DFT results

Calculations on trigonal W₄SeTe₇ in P3m1 (+2% biaxial strain parallel to (0001), zero out-of-plane strain) with HSE06@PBE yield a calculated E_g of 0.83 eV.
With LDA, we obtain for Li2Ga2Se3Te in P3m1 (on the lattice of In2Ga2Se3Te) a calculated E_g of 0.00 eV.
Calculations on tetragonal InAlP₂ in P4̄m2 (-1% uniaxial strain parallel to [001]) with revPBE+D3(BJ) yield a calculated E_g of 1.69 eV. Experimentally, In0.5Al0.5P (zincblende random alloy, F-43m) has a smallest direct gap of 2.6 eV (film, low-temperature optical absorption).
With PBE, we obtain for a nanosheet of SnSb₂S₂Te₂ (remark: doubtful) an electron affinity χ of 4.12 eV.
With WC, we obtain for L12 PdFe3 in Pm-3m a density of states within about 0.2 eV of the Fermi energy of 1.114 states/eV per atom, an average electron speed at the Fermi level of 3.155 10⁵ m/s, a spin polarisation near the Fermi level of -63.76 % and a largest single-site spin moment (m_max) of 2.680 Bohr magnetons.
Calculations on orthorhombic Zn₂SSe in Ima2 with PBEsol yield a calculated E_g of 1.30 eV.
With PBE+U, we obtain for rhombohedral VAlO₃ in R3c (FM ordering) a magnetic moment per atom of 0.40 Bohr magnetons per atom.
Calculations on orthorhombic Pb₂ZrHfO₆ in Amm2 with r2SCAN (remark: doubtful: it includes the strain energy of another functional's geometry) yield a heat of formation of -2.83 eV atom⁻¹.
Calculations on monoclinic GaBiAl₂O₆ in Pm with PBEsol yield a d_avg (Bi site to first-shell neighbours) of 2.295 Å.
Calculations on α-tellurium(IV) oxide in P4₁2₁2 with r2SCAN yield an effective mass of electrons of 1.00 m0.
With rev-vdW-DF2, we obtain for cubic caesium germanium chloride (CsGeCl₃) in Pm3̄m (constrained to the CsGeBr₃ lattice) a min. optical phonon freq. at Γ (imag. as negative) of -170.9 cm⁻¹.
With GFN1-xTB (tight binding), we obtain for Al2PAs in R3m a C44 of 27.80 GPa, a ν_VRH of 0.294, a Vickers hardness predicted by an empirical model of 4.927 GPa, a polycrystalline longitudinal sound velocity of 6.020 km s⁻¹, an aggregate shear-wave velocity V_S of 3.252 km s⁻¹ and an elastic Debye temperature θ_D of 388.6 K.
Calculations on Sc2Ge2S5 in P-3m1 with LDA (VWN) yield a calculated minimum direct band gap of 0.863 eV.
Calculations on monoclinic ZrWGe₄ in P2 (biaxial ε_∥ = +1.5%, (001) plane) with r2SCAN+SOC yield a density of states within about 0.4 eV of the Fermi energy of 0.345 states/eV per atom.
With HSE06@PBE, we obtain for monoclinic GaAlAsP in Pm (-4.5% uniaxial strain parallel to [010]) a calculated minimum direct band gap of 1.709 eV.
Calculations on orthorhombic RhIr₂NbO₈ in Imm2 with PBEsol yield a density of states within about 0.4 eV of the Fermi energy of 0.348 states/eV per atom.
With LAK, we obtain for MnNiAgCd in P4mm (on the lattice of MnNiAgGa) a density of states within about 0.2 eV of the Fermi energy of 0.395 states/eV per atom, an average electron speed at the Fermi level of 5.814 10⁵ m/s, a spin polarisation near the Fermi level of -20.54 % and a largest single-site spin moment (m_max) of 3.968 Bohr magnetons.
With revTPSS, we obtain for CoTa2O6 in P42/mnm (spins ferromagnetic) a magnetic moment per atom of 0.33 Bohr magnetons per atom.
With PBE0@PBE, we obtain for a nanosheet of indium(II) telluride (InTe) (biaxially strained in plane by +2%) an electron affinity χ of 3.84 eV.
With LDA, we obtain for cubic GeSi₇ in P4̄3m (biaxial ε_∥ = -1.5%, (001) plane) a volume per atom of 19.7 Å3/atom.
With HSE06@PBE, we obtain for cubic Ba₇CaZr₈O₂₄ in Pm3̄m a calculated E_g of 5.01 eV.
Calculations on tetragonal YSc₃In₃N₇ in I4mm (sheared by +5.4% between the [110] and [001] axes) with PBE yield a calculated minimum direct band gap of 0.251 eV.
Calculations on monoclinic Ta₂NbAsO₁₀ in Pm (at a pressure of 10 GPa) with PBE yield a lattice parameter a of 3.835 Å, a lattice parameter b of 3.729 Å, a lattice constant c of 12.63 Å, a volumetric mass density of 6.338 g/cm^3, a ⟨d_NN⟩ of 1.842 Å and a min. Nb–1NN distance of 1.806 Å.
With PBE, we obtain for orthorhombic Ba₃Ti₂SnO₉ in Cmmm (biaxial ε_∥ = +2%, (001) plane) a calculated E_g of 2.13 eV.
With optB88-vdW, we obtain for a nanosheet of gallium(II) selenide (GaSe) (remark: without LO-TO splitting) a highest phonon wavenumber at q = 0 (without LO–TO splitting) of 300 cm⁻¹.
With PBEsol, we obtain for a sheet of VS2 (+1.5% uniaxial strain along a shortest lattice vector) a density of states within about 0.2 eV of the Fermi energy of 0.532 states/eV per atom, a spin polarisation near the Fermi level of -14.38 %, a largest single-site spin moment (m_max) of 0.705 Bohr magnetons, an elastic strain energy of 1.597 meV per atom and a 2D uniaxial stress σ (positive in tension) of 1.358 N/m.
With PBE, we obtain for ZrTiN2 in P4/mmm (remark: doubtful: it includes the strain energy of another functional's geometry) a ΔE (vs. C2/m phase) of 14.36 meV per atom.
Calculations on In4S3Se3 in P2/m with SevenNet-0+D3(BJ) (machine-learned potential) yield a compression modulus of 39 GPa.
With LDA, we obtain for cubic caesium auride (CsAu) in Pm3̄m a lattice parameter a of 4.056 Å, a volumetric mass density of 8.209 g/cm^3, a ⟨d_NN⟩ of 3.513 Å, a min. Au–1NN distance of 3.513 Å and a maximum first-shell bond length around gold of 3.513 Å. Measurements on it find a = 4.258 Å (293 K, diffraction) and a density of 7.065 g/cm³ (CsCl type).
With PBE, we obtain for wurtzite gallium(III) phosphide in P6₃mc (+2.4% uniaxial strain parallel to [112̄0]) an effective mass of electrons of 0.17 m0. Experiment gives unstrained GaP (F-43m) an electron mass of 0.35 m_e (298 K).
Calculations on a sheet of Mo2SeS3 (+1.6% biaxial strain in its plane) with HSE06@PBE yield an ionization potential of 5.86 eV.
With PBEsol, we obtain for rhombohedral Sr₂BiTaO₆ in R3̄ (biaxial ε_∥ = +3%, (0001) plane) an elastic strain energy of 21.76 meV per atom and a mean in-plane stress (negative in compression) of 7.867 GPa.